DFT results

formula  space group  system  method  remark  result  observed
C₄Ge₃Si  No. 160  -  GFN1-xTB (tight binding)  -  volume 13.1 A^3/atom  -
Cd3Hg3Se2Te2S2  Cm  -  Stillinger-Weber (force field)  -  polycrystalline shear modulus in the Voigt-Reuss-Hill approximation 22.81 GPa; polycrystalline Young's modulus (Hill) 59.65 GPa; max. Γ phonon freq. (computed cell) 342.8 1/cm; Cd₃Hg₃Se₂Te₄–Cd₃Hg₃Se₂S₄ mixing energy (Cm endmembers as reference) 10.76 meV/atom; ν_H 0.308; polycrystalline longitudinal sound velocity 3.465 km s⁻¹  -
copper nitride  No. 221  (110) biaxial strain, ε_∥ = +2.4%, ε_⊥ = 0  PBEsol+U  without LO-TO splitting  maximum zone-center phonon frequency (no LO-TO splitting) 644 1/cm  Cu3N (cubic anti-ReO3, Pm-3m): highest zone-centre phonon = 629.1 cm⁻¹ (film, FTIR reflectivity and transmissivity)
lead dioxide  No. 58  at 4.5 gigapascals  hybrid DFT (HSE06)  -  calculated band gap 0.47 eV  PbO2 (β, P42/mnm) at ambient pressure: optical gap = 1.7 eV
In5NP2As2  R3m  at 1 GPa  DFT (r2SCAN)  without LO-TO splitting  maximum zone-center phonon frequency (no LO-TO splitting) 515 1/cm  -
GeO₄Sn  No. 47  -  TASK  -  calculated band gap 2.41 eV  -
CdHgZn2S4  R3m  -1.5% uniaxial strain along [11-20]  MACE-MPA-0 (machine-learned potential)  -  lowest q = 0 optical phonon frequency ν_opt (minus sign if imaginary) 26.94 1/cm  -
PbS₂Se₂Si  No. 5  -  DFT (r2SCAN)  -  density 4.419 g/cm^3; mean nearest-neighbor separation 2.245 angstrom; lattice parameter along the a axis 8.362 angstrom; b-axis lattice constant 9.689 angstrom; length of lattice vector c 5.845 angstrom; cell angle beta (conventional cell) 133.5 °  -